Simulation summary

Compound & Symmetry & System & Method & Remark & Calculated lowest direct band-gap energy E_dir [eV] & measured \\
\hline
AsIn₄NP₂ & R3m, No. 160 & (11-20) facet, slab thickness = 6.1 Å & RPBE & - & 0.734 & - \\
AsIn₂N & P3m1, No. 156 & (11-20) facet, slab thickness = 7.7 Å & GGA-PBEsol & - & 0.484 & - \\
CN₄Si₂ & Aea2, No. 41 & (100) facet, slab thickness = 13.8 Å & PBE+D3 & - & 3.734 & - \\
ordered In₀.₈Al₀.₂P₀.₆Sb₀.₄ & Cm, No. 8 & (010) facet, slab thickness = 4.3 Å & revPBE+D3(BJ) & - & 1.587 & - \\
Cd₃SSeTe & Cm, No. 8 & (010) facet, slab thickness = 8.8 Å & HSE06 & - & 2.305 & - \\
BrFN₂Ti₂ & Pmm2, No. 25 & freestanding sheet, 2 layers thick & PBE+D3(BJ) & - & 0.188 & - \\
ScInO3 & R3c & - & GGA-PBE & - & 2.968 & - \\
AsGa₃PSb & P3m1, No. 156 & (11-20) facet, slab thickness = 6.1 Å & HSE06 & - & 0.934 & - \\
LaNaO₂ & I4₁/amd, No. 141 & (110) facet, slab thickness = 5.1 Å & GGA-PBE & - & 1.141 & - \\
Na2TeO3 & Pma2 & - & GGA-PBE & - & 3.244 & - \\
ordered Ga₀.₅Al₀.₅Sb & P3m1, No. 156 & (11-20) facet, slab thickness = 4.4 Å & PBE0@PBE & - & 2.686 & - \\
ordered In₀.₅Ga₀.₅S₀.₅Se₀.₅ & Cm, No. 8 & - & PBE+D3(BJ) & - & 0.791 & - \\
ordered W₀.₅Mo₀.₅Se₂ & Pmma, No. 51 & freestanding sheet, 4 layers thick & PBE+D3(BJ) & - & 1.166 & bulk W0.5Mo0.5Se2 (alloy, P63/mmc): smallest direct gap = 1.56 eV (optical absorption at room temperature) \\
ordered Mg₀.₈Zn₀.₂O & C2/m, No. 12 & (100) facet, slab thickness = 8.6 Å & GGA-PBEsol & doubtful: the gap is so narrow that the bands may be crossed or inverted & 0.067 & - \\
Bi₂SeTe₂ & R-3m, No. 166 & freestanding sheet, 3 layers thick & HSE06@PBE & - & 0.606 & Bi2SeTe2 (R-3m): band gap = 0.3 eV (n-type) \\
AlAs₃GaIn & P3m1, No. 156 & (11-20) facet, slab thickness = 8.3 Å & HSE06@PBE & - & 1.763 & - \\
ordered PbS₀.₈Te₀.₂ & C2/m, No. 12 & (110) facet, slab thickness = 8.2 Å & PW91 & - & 1.147 & - \\
O₅Ta₂ & Cmmm, No. 65 & (010) facet, slab thickness = 19.5 Å & GGA-PBEsol & - & 1.911 & bulk O5Ta2 (Amm2): band gap = 4.0 eV (powder, diffuse reflectance) \\
Bi₄InSbTe₉ & Cm, No. 8 & freestanding sheet, 2 layers thick & HSE06+D3(BJ) & - & 0.855 & - \\
ordered W₀.₅Mo₀.₅S₁.₅Se₀.₅ & Cm, No. 8 & freestanding sheet, 1 layer thick & LDA & - & 1.708 & - \\
Al₂In₂OS₅ & C2, No. 5 & - & GGA-PBE & - & 0.765 & - \\
CuGaS₂ & P3m1, No. 156 & (11-20) facet, slab thickness = 3.7 Å & LDA & - & 1.980 & bulk CuGaS2 (chalcopyrite, I-42d): band gap = 2.5 eV (298 K, direct) \\
FeSSe & Pmn2₁, No. 31 & - & GGA-PBEsol & - & 1.030 & - \\
wurtzite GaN & P63mc & (10-10) surface, 5.5 Å film & RPBE & - & 2.122 & bulk GaN (P63mc): band gap = 3.4 eV (bulk) \\
ZnTe & F-43m & - & HSE06 & - & 2.262 & band gap = 2.26 eV (298 K) \\
3R-S₂W & R3m, No. 160 & - & GGA-PBE & - & 1.982 & smallest direct gap = 2.06 eV (3R, 77 K, A exciton transition energy, exciton binding not added) \\
AlN & Fm-3m, No. 225 & (001) facet, slab thickness = 6.1 Å & GGA-PBE & - & 3.140 & AlN (F-43m): smallest direct gap = 5.93 eV (film, spectroscopic ellipsometry) \\
AlGaO₃ & R-3, No. 148 & (11-20) facet, slab thickness = 4.9 Å & GGA-PBE & - & 2.110 & AlGaO3 (alloy, R-3c): band gap = 6.45 eV (film, XPS energy-loss onset) \\
gamma-InSe & - & freestanding sheet, 3 layers thick & PBE+D3 & - & 0.843 & bulk InSe (rhombohedral, R3m): smallest direct gap = 1.35 eV \\
ordered Sn₀.₅Ge₀.₅O₂ & P2₁/c, No. 14 & - & PBE0@PBE & - & 3.162 & - \\
ordered Ga₀.₂₅Al₀.₇₅N & P3m1, No. 156 & (11-20) facet, slab thickness = 4.7 Å & PBE0@PBE & - & 3.774 & Ga0.25Al0.75N (alloy, wurtzite, P63mc): band gap = 5.25 eV (film, 300 K, deep-UV photoluminescence) \\
CdHg₃Te₆Zn₂ & Cm, No. 8 & (010) facet, slab thickness = 6.7 Å & GGA-PBEsol & - & 1.602 & - \\